DFT results

With GW (G0W0@HSE06), we obtain for CsKH2S2 in Pm a calculated minimum direct energy gap of 5.777 eV. With DFT (r2SCAN), we obtain for Mg3 S2 Se4 Zn3 in Cm a calculated minimum direct energy gap of 2.570 eV. With HISS, we obtain for Sc4In2AlN7 in R3m a calculated minimum direct energy gap of 3.555 eV. With PBE0, we obtain for palladium diselenide (PdSe₂) in P2₁/c ((001) in-plane biaxial strain of -2%) a calculated minimum direct energy gap of 1.733 eV. Calculations on rutile hafnia in P4₂/mnm ((001) biaxial strain, ε_∥ = +2%, ε_⊥ = 0) with HSEsol yield a calculated minimum direct energy gap of 5.338 eV. As measured, unstrained HfO2 (monoclinic, P21/c) has a smallest direct gap of 5.61 eV (powder, 300 K, diffuse reflectance). Calculations on Bi1 In2 Sb1 Se4 Te2 in Cm with rVV10 (remark: doubtful: the gap is so narrow that the bands may be crossed or inverted) yield a calculated minimum direct energy gap of 0.377 eV. Calculations on Cl1 H1 Tl1 in I4/mmm with hybrid DFT (HSE06) yield a calculated minimum direct energy gap of 4.365 eV. Calculations on lithium niobite (LiNbO₂) in P6₃/mmc (-1% uniaxial deformation along [112̄0]) with GW (G0W0@HSE06) yield a calculated minimum direct energy gap of 2.649 eV.